Calculated properties

Compound  Symmetry  Case  Method  Remark  Result  experimental value
GaAlN2  Pmn21  -  HSE06  -  calculated min. direct gap 4.269 eV  -
Mo-Ni compound MoNi  Pmma  +4.5% shear deformation between [001] and [100]  MVS  -  electronic DOS in a window of about ±0.2 eV centered on the Fermi energy 0.872 states/eV per atom; mean Fermi velocity ⟨v_F⟩ 3.336 10⁵ m/s  -
baddeleyite (ZrO2)  -  at 5 gigapascals  HSE06+BSE  -  refractive index at 589 nm including excitonic effects 2.323  ZrO2 (monoclinic, P21/c) at ambient pressure: refractive index = 2.13 (at 589 nm)
ZnBiP  I212121  -  r2SCAN+SOC  -  electronic DOS in a window of about ±0.2 eV centered on the Fermi energy 0.022 states/eV per atom  -
lithium iodide (LiI)  P-3m1  -0.5% uniaxial strain parallel to [1-100]  rVV10  -  average volume per atom 31.9 Å³ per atom  unstrained LiI (Fm-3m): volume = 27.00 Å³/atom (diffraction)
emplectite (BiCuS2)  -  -  PBEsol  -  formation energy per atom -0.33 eV per atom  formation enthalpy = -138.2 kJ/mol, or -0.3581 eV/atom (298 K, EMF)
silver tungsten sulfide (Ag2WS4)  I-42m  -  HSE06  -  calculated bandgap 2.11 eV  -
ordered GaAlTe2.5Se0.5  Cm  -  LDA  doubtful  electron effective mass 0.41 m0  -
cobalt aluminum silicide (Co2AlSi2)  P-3m1  +1.5% biaxial (10-10) strain at constant perpendicular cell length  r2SCAN  without LO-TO splitting  ω_max(Γ) 408 cm-1  -
scandium silver silicide (ScAg2Si2)  I4/mmm  -  PBEsol+U  -  average volume per atom 17.0 Å³ per atom  -
NbWSSe3  P3m1  at 8 GPa  r2SCAN+rVV10  -  average volume per atom 18.5 Å³ per atom  -
niobium tungsten ruthenium silicide (NbWRu6Si4)  I4/mmm  +1% [001] uniaxial strain, lateral dimensions fixed  HISS  -  electronic DOS in a window of about ±0.4 eV centered on the Fermi energy 0.321 states/eV per atom  -
cadmium hafnium nitride (CdHfN2)  I4_1/amd  -  WC  without LO-TO splitting  ω_max(Γ) 519 cm-1  -
Se4O9  R-3  biaxially strained by -3% in the (0001) plane  r2SCAN+D3(BJ)-ATM  -  average volume per atom 12.1 Å³ per atom  -
CsIF6  R-3m  -  PBEsol+D3(BJ)  -  average volume per atom 19.3 Å³ per atom  -
CaMnCr4Se8  F-43m  +1% uniaxial strain along [111], other dimensions held  PET-OMat-S (machine-learned potential)  without LO-TO splitting  ω_max(Γ) 267 cm-1  -
Ca-La-Ru-Sn compound CaLaRu2Sn2  P4mm  biaxially strained by +1.5% in the (001) plane  MACE-MPA-0 (machine-learned potential)  without LO-TO splitting  ω_max(Γ) 179 cm-1  -
LiNaTeO4  I-4  +2.4% [110] uniaxial strain, lateral dimensions fixed  PET-OMAD-S (machine-learned potential)  -  elastic strain energy 1.455 meV atom⁻¹; σ_uniaxial (tensile > 0) 1.100 GPa  -
ordered Ba0.25Sr0.5Ca0.25Se  Cmmm  biaxially strained by +1.5% in the (010) plane  LDA  -  elastic strain energy 4.526 meV atom⁻¹; mean in-plane stress σ_∥ (positive = tensile) 1.756 GPa  -
ordered In0.75Ga0.25Sb  Pmm2  -  r2SCAN  -  average volume per atom 33.5 Å³ per atom  -
Ru-Pt compound RuPt5  C2/m  -  BEEF-vdW  -  average volume per atom 15.6 Å³ per atom  -
vanadium tin iodide (VSn2I6)  C2/m  -  LC-ωPBE  -  calculated bandgap 6.06 eV  -
ordered Mg0.5Hg0.5S  Pmc2_1  -  TASK  -  calculated min. direct gap 2.506 eV  -
VSn2S6  R-3  -  r2SCAN+D3(BJ)  -  lowest zone-center optical phonon frequency (negative if imaginary) -145.0 cm-1  -
La-Lu-Sc-Mg compound LaLuScMg3  I4/mmm  -  MACE-MPA-0 (machine-learned potential)  -  isotropic shear modulus μ (Hill approximation) 21.74 GPa; isotropic Young's modulus in the Voigt–Reuss–Hill (VRH) scheme 55.38 GPa; elastic tensor component C11 84.72 GPa; elastic tensor component C12 0.88 GPa; elastic tensor component C13 34.93 GPa; elastic tensor component C33 56.98 GPa  -
silver copper iodide (AgCu2I4)  P-42m  biaxially strained by +2.4% in the (001) plane  r2SCAN+SOC  -  calculated bandgap 0.00 eV  -
indium gallium aluminum arsenide (InGa4AlAs6)  P3m1  -  HSE06  -  calculated bandgap 1.06 eV  -
titanium palladium antimonide (Ti6PdSb2)  P-62m  -  rMS-RPBEl  -  formation energy per atom -0.49 eV per atom  -
yttrium copper oxide (Y2CuO2)  I4/mmm  -  r2SCAN  -  mass density 5.144 g/cm^3; mean nearest-neighbor separation 2.439 angstrom; lattice constant a 3.868 angstrom; cell parameter along the c axis 11.80 angstrom; mean Cu-site bond distance (CN = 22) 3.555 angstrom  -
Be4SO3  Amm2  biaxially strained by -2% in the (001) plane  PBEsol  -  average volume per atom 8.6 Å³ per atom  -
ordered CuGa0.5Al0.5Te2  I-42m  -  PET-OMAD-S+D3(BJ) (machine-learned potential)  -  formation energy per atom -0.16 eV per atom  -
MgRh2Si  Fm-3m  -  HSE12  -  average volume per atom 13.0 Å³ per atom  -